DFT results

trigonal Co8MoWTa2 (space group No. 156) by r2SCAN+rVV10 → E_form -0.04 eV per atom
tetragonal CdSr5 (space group No. 123) by r²SCAN → volume per atom 48.4 A^3/atom
rhombohedral HfLu2SrO6 (space group No. 148), +1% (0001) biaxial strain by r²SCAN → volume per atom 15.1 A^3/atom
orthorhombic Ga3InPSb3 (space group No. 25) by TM → DOS within ~0.2 eV of EF 0.023 states/eV per atom
cubic potassium metatantalate (space group No. 221) by LDA → polycrystalline shear modulus in the Voigt-Reuss-Hill approximation 137.2 GPa, polycrystalline Young's modulus (Hill) 340.8 GPa, elastic constant C11 496.0 GPa, elastic constant C12 82.94 GPa, elastic constant C44 103.7 GPa [experiment: shear modulus 124 GPa, Young's modulus 316 GPa, C11 393.6 GPa, C12 103 GPa (cubic, single crystal, 298 K), C44 99 GPa (cubic perovskite, single crystal, Brillouin scattering)]
In2Al4As5Sb (space group P3m1), +1% biaxial strain in the (0001) plane by MACE-MPA-0+D3(BJ) (machine-learned potential) → energy relative to the unstrained structure 2.137 meV atom⁻¹, ⟨σ∥⟩ (tension positive) 1.317 GPa
orthorhombic Co2W2NbTa3 (space group No. 25), in the Ta3NbW2Ru2 lattice by r2SCAN+rVV10 → magnetization M 0.32 μB/atom
rhombohedral NbHfCSi (space group No. 160) by MACE-MPA-0 (machine-learned potential) (remark: without LO-TO splitting) → highest Γ-point phonon frequency 497 cm⁻¹
ZrNbMn2Ge2 (space group P4mm) by r²SCAN → volume per atom 15.7 A^3/atom
monoclinic PbMg6Ba2Si2 (space group No. 8) by r²SCAN → E_form -0.30 eV per atom
trigonal Zn7BaO8 (space group No. 156) by r²SCAN → crystallographic density Dx 5.715 g/cc, ⟨dNN⟩ 1.997 Å, cell parameter a 6.686 Å, unit cell dimension c 5.426 Å, mean Ba-site bond distance (CN = 3) 2.393 Å
Rb2LiAuH6 (space group I4/mmm), +1% uniaxial strain along [100], other dimensions held by GGA-PBEsol (remark: doubtful: two programs disagree under PBEsol) → me* 0.77 m_e
trigonal CrMo2W2N5 (space group No. 156), at p = 5 GPa by MGGAC → DOS within ~0.4 eV of EF 0.677 states/eV per atom
monoclinic HfPbRb2Se4 (space group No. 10) by SCAN+rVV10 → volume per atom 29.9 A^3/atom
CaAg6Sb2 (space group P4/mmm) by GGA-PBEsol (remark: doubtful) → polycrystalline transverse sound velocity 1.606 km/s, Debye temperature (elastic) 196.3 K
monoclinic Ga2AgS3I (space group No. 8) by r²SCAN → E_form -0.68 eV per atom
orthorhombic Mo3W2Nb3 (space group No. 71) by r²SCAN → E_form -0.12 eV per atom
monoclinic Al6Cu3Ni2Co (space group No. 6), +4.5% (001) biaxial strain by HSE → DOS within ~0.4 eV of EF 0.199 states/eV per atom, spin polarisation near the Fermi level -7.99 %, maximum local spin moment 1.406 μ_B
orthorhombic IrGe (space group No. 62) by r²SCAN → cell parameter a 5.570 Å, b lattice parameter 3.595 Å, unit cell dimension c 6.268 Å, crystallographic density Dx 14.02 g/cc, ⟨dNN⟩ 2.484 Å, distance from germanium to the closest atom in its first coordination shell 2.484 Å [experiment: a = 5.605, b = 3.484, c = 6.296 Å (orthorhombic MnP-type, Pnma setting, single crystal X-ray diffraction, on the paper's own axes)]
hexagonal Pt4UB (space group No. 191), +1% (11-20) biaxial strain by r²SCAN (remark: doubtful) → volume per atom 16.5 A^3/atom
Mo (space group P63/mmc) by HSE → DOS within ~0.2 eV of EF 0.811 states/eV per atom, mean Fermi velocity ⟨vF⟩ 7.372 10⁵ m/s
orthorhombic Cd2Zn2S2SeTe (space group No. 42) by PET-OMat-S (machine-learned potential) → volume per atom 26.2 A^3/atom
orthorhombic V2MgO5 (space group No. 63), at p = 12 GPa by LDA+U → magnetization M 0.25 μB/atom
Mo2Cr2C3 (space group C2/m), -0.75% uniaxial strain along [010] by r²SCAN → longest C–neighbour distance in the first coordination sphere 2.180 Å, average Poisson strain 0.173 %